We ran PBE0@PBE on an isolated sheet of BiSb3Se4Te2 and found that its electron affinity is 4.36 eV. When a (11-20) slab of Mg2SSe (R3m, #160) (10.3 Å thick layer) is calculated with DFT-PBE, the nearest-neighbor distance averaged over all atoms is 2.464 Å, the film thickness t from the outermost nuclear positions is 8.817 Å and the separation of the closest pair of atoms is 2.367 Å. We ran revPBE on a nitrogen atom occupying an oxygen lattice site (N_O) (site 4 of 5) in HfWO5 (Pm, #6) (doped with 10% nitrogen) (remark: doubtful) and found that its DOS within ~0.4 eV of EF is 0.209 states/eV per atom. When Zn2SSe (P-4m2, #115) is calculated with DFT-PBE, the computed largest spacing between adjacent energy levels near the Fermi level is 1.495 eV and the computed energy gap between occupied and unoccupied states is 1.495 eV. When the (11-20) surface of CoRu (R-3m) (6.4 Å film) is calculated with DFT-PBEsol, the DOS within ~0.2 eV of EF is 1.442 states/eV per atom, the degree of spin polarisation around EF is -16.97 % and the maximum site-projected spin moment is 1.511 μB. We ran MACE-MPA-0 (machine-learned potential) on Ag3AsO4 (P-43n, #218) and found that its V/N is 15.3 Å3/atom. In experiments on it, the volume is 14.31 Å³/atom (diffraction). We ran DFT-PBE on a (100) slab of GeSiO4 (Pmn2_1, #31) (7.0 Å thick layer) (remark: doubtful: it includes the strain energy of another functional's geometry) and found that its surface energy is 2.21 J m-2. When ZrTa7C8 (P2/m) is calculated with WC, the DOS within ~0.4 eV of EF is 0.318 states/eV per atom. When WMoO4 (Cm, #8) is calculated with PBE+D3(BJ), the computed minimum direct band gap is 1.367 eV. We ran MACE-MPA-0+D3(BJ) (machine-learned potential) on an isolated sheet of LiOH (P4/nmm, #129) (1 monolayer) and found that its cleaving energy is 0.24 J m-2. When a neutral N interstitial in Nb3CN2 (P-6m2) (24-atom cell, from the pure elements) is calculated with DFT-PBEsol, the defect formation energy is 2.03 eV. We ran DFT-PBE on a neutral Ir-on-Mo antisite (next to 4 Cu and 8 Mo) in Mo6IrCu (P4/mmm) (32-atom cell, from the pure elements) and found that its defect formation energy is -0.69 eV. When a (100) slab of Ta3Ga2 (P4/mbm, #127) (10.3 Å thick layer) is calculated with PET-OMAD-S (machine-learned potential), the surface energy is 2.78 J m-2. We ran DFT (LDA) on a (010) slab of HfSnO4 (Cmmm, #65) (3.4 Å thick layer) (remark: doubtful: it includes the strain energy of another functional's geometry) and found that its surface energy is 2.27 J m-2. We ran HSE06@PBE on the (10-10) surface of K2ClBr (R-3m) (6.4 Å film) and found that its computed energy band gap is 4.68 eV. When a tungsten atom occupying a tantalum lattice site (W_Ta) in TiTaNbC3 (I4mm, #107) (1 out of 5) is calculated with DFT-PBE, the DOS within ~0.4 eV of EF is 0.318 states/eV per atom. When a (110) slab of Fe2PtPd (Pmmm, #47) (6.5 Å thick layer) is calculated with DFT-PBE (remark: doubtful: it includes the strain energy of another functional's geometry), the surface energy is 1.68 J m-2. We ran DFT-PBEsol on a cobalt atom occupying a silicon lattice site (Co_Si) (next to 4 Si) in CSi3 (P-4m2, #115) (1 out of 24) and found that its mean distance between the dopant and its 4 nearest neighbours is 2.325 Å and its ΔV_atom/V_atom is -6.962 %. We ran DFT-PBE on a neutral niobium vacancy (V_Nb) in TaNbN2 (P-6m2, #187) (36-atom simulation cell) and found that its DOS within ~0.4 eV of EF is 0.221 states/eV per atom. When YSc3AlN5 (Cm) is calculated with DFT-PBE, the computed energy band gap is 0.26 eV. We ran HSE06@PBE on the (11-20) surface of InAlCTe (R3m) (3.9 Å film) and found that its computed energy band gap is 2.15 eV. We ran WC on β-ZrSi (Cmcm) (remark: doubtful) and found that its mean Fermi velocity ⟨vF⟩ is 4.874 10⁵ m/s. We ran DFT-PBEsol on InGa3Al2P2As4 (Pm) and found that its hole eff. mass (directional harmonic avg.) is 0.136 mₑ and its excess enthalpy over a mechanical mixture of Pm Ga2AlPAs2 and Pm In2AlPAs2 is 0.290 meV per atom. We ran MACE-MPA-0 (machine-learned potential) on a neutral zinc vacancy (V_Zn) (site 3 of 4) in MgCdZn4O6 (P3m1, #156) (36-atom cell, μi = μi(pure element)) and found that its defect formation energy is 4.70 eV.